DFT results

Within DFT-PBE, CuO (P6$_{3}$mc) is found to have a density of states within about 0.2 eV of the Fermi energy of 1.119 states/eV per atom and an average band velocity magnitude at E$_{F}$ of 2.386 10⁵ m/s. Within DFT-PBE, RhPt$_{2}$ (P-3m1) (biaxially strained by +2.25% in the (0001) plane, cell otherwise fixed) is found to have a density of states within about 0.2 eV of the Fermi energy of 2.013 states/eV per atom, an average band velocity magnitude at E$_{F}$ of 3.359 10⁵ m/s, a ΔE vs. the undeformed cell of 24.33 meV atom⁻¹ and a mean in-plane stress (negative in compression) of 10.92 GPa. CoNi$_{2}$Si$_{6}$ (P-3m1) was studied in DFT (LDA), where its density of states within about 0.2 eV of the Fermi energy equals 0.180 states/eV per atom. Mn2As (P-62m) was studied in optB86b-vdW, where its density of states within about 0.2 eV of the Fermi energy equals 0.939 states/eV per atom, its near-E$_{F}$ spin polarization equals -63.60 % and its maximum local spin moment equals 3.014 Bohr magnetons. As measured, Mn2As (P4/nmm) has an ordered moment of 3.5 μB (for Mn, neutron powder diffraction). Within optB88-vdW, Zr$_{5}$Al$_{2}$C$_{3}$ (R-3m) (uniaxial strain ∥ [11-20]: +3%, transverse dimensions constant) is found to have a density of states within about 0.2 eV of the Fermi energy of 0.300 states/eV per atom. Within DFT-PBEsol, Nb$_{4}$CN$_{2}$ (I4/mmm) (biaxially strained by +1.5% in the (001) plane, cell otherwise fixed) is found to have a density of states within about 0.2 eV of the Fermi energy of 0.481 states/eV per atom. Within r2SCAN+rVV10, Hg$_{6}$Sb$_{3}$As (R-3m) (remark: doubtful) is found to have a density of states within about 0.2 eV of the Fermi energy of 0.423 states/eV per atom. Within DFT (LDA), LiSn$_{2}$B$_{4}$ (Amm2) (lattice parameters set to LiSn$_{2}$C$_{4}$ values) (remark: doubtful) is found to have a density of states within about 0.2 eV of the Fermi energy of 0.358 states/eV per atom. RhAl3 (Pm-3m) was studied in WC, where its density of states within about 0.2 eV of the Fermi energy equals 0.318 states/eV per atom, its isotropic shear modulus μ (Hill approximation) equals 48.68 GPa, its Young's modulus (Voigt–Reuss–Hill average) equals 131.4 GPa, its single-crystal elastic constant C11 equals 214.9 GPa, its single-crystal elastic constant C12 equals 111.3 GPa and its single-crystal elastic constant C44 equals 46.68 GPa. Zr$_{4}$HgGeC$_{2}$ (P-6m2) was studied in DFT-PBEsol, where its density of states within about 0.2 eV of the Fermi energy equals 0.479 states/eV per atom. RuNiSi$_{4}$ (R-3m) (at 9 GPa) was studied in WC, where its density of states within about 0.2 eV of the Fermi energy equals 0.325 states/eV per atom. Within PW91, ZrTiN$_{2}$ (P-6m2) is found to have a density of states within about 0.2 eV of the Fermi energy of 0.289 states/eV per atom and an average band velocity magnitude at E$_{F}$ of 4.069 10⁵ m/s. Ti$_{2}$IrPdSi$_{4}$ (Pm) (+1.5% (001) biaxial strain) was studied in DFT-PBE, where its density of states within about 0.2 eV of the Fermi energy equals 0.561 states/eV per atom, its ΔE vs. the undeformed cell equals 2.422 meV atom⁻¹ and its mean in-plane stress (negative in compression) equals 1.829 GPa. La2FeAlO6 (Fm-3m) (at 6 GPa) was studied in DFT-PBEsol (remark: doubtful: the cells may be in different spin or electronic states, so their differences needn't come from the stated change), where its density of states within about 0.2 eV of the Fermi energy equals 0.689 states/eV per atom, its near-E$_{F}$ spin polarization equals -19.46 % and its maximum local spin moment equals 2.749 Bohr magnetons. OsTcO6 (P4/mmm) (at 8 GPa) was studied in DFT-r2SCAN, where its density of states within about 0.2 eV of the Fermi energy equals 0.272 states/eV per atom. Within DFT-PBE, BaAg$_{2}$Pb (R-3m) (-3% uniaxial deformation along [0001]) is found to have a density of states within about 0.2 eV of the Fermi energy of 0.301 states/eV per atom, an average band velocity magnitude at E$_{F}$ of 6.781 10⁵ m/s and an axial stress under uniaxial loading (tensile positive) of -0.988 GPa.